Simulation summary

## Mn₂Fe₃ (No. 12)
GGA-PBEsol results
atomic volume: 10.7 Å³/atom

## SrNdCoO₄ (No. 107)
PET-OMat-S (machine-learned potential) results
atomic volume: 12.7 Å³/atom

## hexagonal PtSn
PET-OMat-S (machine-learned potential) results
atomic volume: 20.8 Å³/atom
measured: volume 19.78 Å³/atom (diffraction)

## rutile tin dioxide (No. 136)
PET-OMAD-S+D3(BJ) (machine-learned potential) results
atomic volume: 12.0 Å³/atom
measured: volume 11.92 Å³/atom (diffraction)

## Bi₄Sb₂Te₉ (No. 8)
PBE+D3(BJ) results
atomic volume: 33.0 Å³/atom

## cubic barium titanate
rigid-ion Morse (force field) results
atomic volume: 12.8 Å³/atom
measured: volume 12.89 Å³/atom (diffraction)

## Na₂GeS₃ (No. 36)
GGA-PBE results
atomic volume: 25.8 Å³/atom

## WNbVMoO₁₀ (No. 25)
GGA-PBEsol results
atomic volume: 13.5 Å³/atom

## α-PbO2-type titanium dioxide
DFT-LDA results
atomic volume: 9.9 Å³/atom
measured: TiO2 (P42/mnm): volume 10.39 Å³/atom (diffraction)

## InAlN₂ (No. 31)
PET-OMat-S (machine-learned potential) results
atomic volume: 13.1 Å³/atom

## W₂Se₃Te (No. 26)
PET-OMat-S+D3(BJ) (machine-learned potential) results
atomic volume: 21.3 Å³/atom

## TiSiC₂ (No. 186)
MACE-MPA-0 (machine-learned potential) results
atomic volume: 11.9 Å³/atom

## body-centered cubic vanadium
r2SCAN meta-GGA results
atomic volume: 13.3 Å³/atom
measured: volume 13.83 Å³/atom (298 K, diffraction)

## MnP-type palladium monogermanide (No. 62)
GGA-PBE results
atomic volume: 16.6 Å³/atom
measured: volume 15.75 Å³/atom (diffraction)

## CdZnO₂ (No. 156)
SevenNet-0 (machine-learned potential) results
atomic volume: 14.6 Å³/atom

## CdZn₂O₃ (No. 156)
MACE-MPA-0 (machine-learned potential) results
atomic volume: 13.8 Å³/atom

## Sc₃Al₂N₅ (No. 12)
PET-MAD-S 1.6 (machine-learned potential) results
atomic volume: 10.1 Å³/atom

## InAlGa3Sb5 (Pm)
PET-OMat-S (machine-learned potential) results
atomic volume: 31.3 Å³/atom

## Pb₃ZrHf₂O₉ (No. 38)
MACE-MPA-0+D3(BJ) (machine-learned potential) results
atomic volume: 14.6 Å³/atom

## HfSi₂N₄ (No. 6)
GGA-PBEsol results
atomic volume: 12.2 Å³/atom

## RhCo (No. 187)
GGA-PBE results
atomic volume: 12.8 Å³/atom

## InGaPAs (No. 31)
GFN1-xTB (tight binding) results
atomic volume: 24.4 Å³/atom

## zinc-blende SiGe (No. 216)
GGA-PBE results
atomic volume: 21.9 Å³/atom

## ZrMo2S6 (Cm)
GFN1-xTB (tight binding) results
atomic volume: 18.9 Å³/atom